First-principles data

Within BLYP, Sr2Cu3O5 (Cmmm, #65) ((010) plane strained biaxially by +2%) is found to have a density of electronic states g(E) within roughly 0.2 eV on either side of the Fermi level of 0.320 states/eV per atom.
Within revTPSS, TiRhCu2 (I4/mmm) (remark: doubtful: it includes the strain energy of another functional's geometry) is found to have a formation energy of -0.38 eV per atom.
Li2MgSn (F-43m) was studied in LDA, where its density of electronic states g(E) within roughly 0.2 eV on either side of the Fermi level equals 0.079 states/eV per atom.
SrB2S4 (R-3) (+3% biaxial strain in the (0001) plane) was studied in r2SCAN (remark: doubtful), where its electron band mass equals 1.43 mₑ.
fcc iridium (Fm-3m, #225) was studied in r2SCAN, where its lattice parameter a equals 3.852 Å, its crystallographic density Dx equals 22.33 g/cm³, its average distance from each atom to its closest neighbor equals 2.724 Å, its shortest Ir–X distance (X in the first shell) equals 2.724 Å and its largest Ir–ligand distance in the first coordination shell equals 2.724 Å. In experiments on it, a = 3.839 Å (fcc, synthetic) and the density is 22.4 g/cm³ (298 K, rounded value).
elemental tin (C2/m, #12) was studied in vdW-DF2, where its average volume per atom equals 44.4 A^3/atom. As measured, Sn (I41/amd) has a volume of 27.06 Å³/atom (298 K, diffraction).
Mg7MnO8 (P4/mmm) (+0.5% uniaxial strain along [110]) was studied in r2SCAN, where its average volume per atom equals 9.5 A^3/atom.
MgCd3Zn2S6 (P3m1, #156) ((11-20) plane strained biaxially by -2%) was studied in HSE06, where its lattice parameter a equals 3.987 Å, its unit-cell edge length c equals 19.42 Å, its crystallographic density Dx equals 4.167 g/cm³, its average distance from each atom to its closest neighbor equals 2.422 Å, its shortest Cd–X distance (X in the first shell) equals 2.498 Å and its largest Cd–ligand distance in the first coordination shell equals 2.528 Å.
Within r²SCAN+rVV10, Pb5SnS5Te (P3m1, #156) is found to have a formation energy of -0.57 eV per atom.
Tl2AsBi (I-42d, #122) was studied in PBEsol, where its average volume per atom equals 35.0 A^3/atom.
TeSe2 (C2, #5) was studied in rVV10, where its formation energy equals -0.02 eV per atom.
Within r²SCAN+rVV10, PbAs (C2/m, #12) is found to have an average volume per atom of 30.0 A^3/atom.
MnPbSb2O8 (Cmmm, #65) was studied in r2SCAN, where its net spin moment equals 0.29 μB per atom.
C18H10O4 (P-1, #2) was studied in r²SCAN+D3(BJ)-ATM, where its formation energy equals -0.24 eV per atom.
NbW4Si3C8 (P3m1) was studied in LDA (remark: doubtful: it includes the strain energy of another functional's geometry), where its formation energy equals 0.33 eV per atom.
Sc2Ti2O7 (Fd-3m, #227) was studied in rigid-ion Morse (force field), where its Hill-averaged shear modulus GH equals 79.56 GPa, its Young's modulus (Voigt–Reuss–Hill average) equals 208.6 GPa, its elastic modulus C11 equals 384.7 GPa, its elastic modulus C12 equals 83.53 GPa, its elastic modulus C44 equals 50.38 GPa and its νH equals 0.311.